Formula; Space group; System; lab value; Method; Remark; Result
Ni2In-type CaH2; P63/mmc; started as Cmcm; CaH2 (Pnma): volume = 12.23 Å³/atom (293 K, diffraction); LDA; -; average volume per atom 10.2 Å³/atom
half-Heusler TiPdSn; -; -; -; r²SCAN; -; "mass density 7.697 g cm⁻³; avg. NN distance rNN 2.674 Å; unit-cell parameter a 6.176 Å; average nearest-neighbor distance at the 4-coordinate Ti site 2.674 Å"
GdMoN3; #63; -; -; r²SCAN; -; "Voigt–Reuss–Hill shear modulus 71.79 GPa; Hill Young's modulus EH 185.6 GPa; largest local magnetic moment (spin contribution) 6.934 μB; νH 0.292; polycrystalline longitudinal elastic wave velocity vl 5.886 km/s; vt (polycrystal) 3.188 km/s"
Mn3Co4Ru2Bi3; #44; -; -; MACE-MPA-0 (machine-learned potential); -; formation energy per atom 0.24 eV atom⁻¹
Ti2V3Mn; #166; -; -; PET-OMat-S (machine-learned potential); -; lowest zone-center optical phonon frequency (negative if imaginary) 143.3 cm-1
KZrNO5; #15; -; -; r²SCAN; -; effective mass of electrons 0.98 mₑ
KBi2NbO6; #12; -; -; WC; doubtful: it includes the strain energy of another functional's geometry; formation energy per atom -1.84 eV atom⁻¹
Cs5RbCl2Br4; C2/m; -; -; LDA; doubtful; directional harmonic mean hole mass ⟨1/mh*⟩⁻¹ 1.689 mₑ
BeHg3S2Se2; #42; -; -; PET-MAD-S 1.6 (machine-learned potential); -; average volume per atom 24.2 Å³/atom
InAl5P4As2; P3m1; -; -; r²SCAN; -; formation energy per atom -0.63 eV atom⁻¹
SrAgIrGe2; #119; -; -; WC; -; DOS within ~0.2 eV of EF 0.541 states/eV per atom
ordered AuAlSe1.5S0.5; #1; -; -; PBEsol; -; "polycrystalline longitudinal elastic wave velocity vl 3.894 km/s; vt (polycrystal) 2.018 km/s; Debye temperature (elastic) 244.2 K"